First-principles data

- copper niobium oxide (CuNb3O8) (space group P21/c): DFT-HSE06 lattice constant a 7.575 Å, lattice constant b 5.041 Å, lattice constant c 15.449 Å, cell angle β 107.02 degrees [experimental value: a = 7.536 Å (powder X-ray diffraction, on the paper's own axes)]
- Ca3Cr2Si3O12 (space group Ia-3d): B3LYP lattice constant a 12.091 Å [experimental value: a = 12.02 Å (garnet)]
- zircon-type scandium orthophosphate: DFT-PBE lattice constant a 6.673 Å, lattice constant c 5.822 Å [experimental value: a = 6.578, c = 5.796 Å (tetragonal)]
- rock-salt LaS (space group Fm-3m): MS2 lattice constant a 5.852 Å [experimental value: a = 5.855 Å]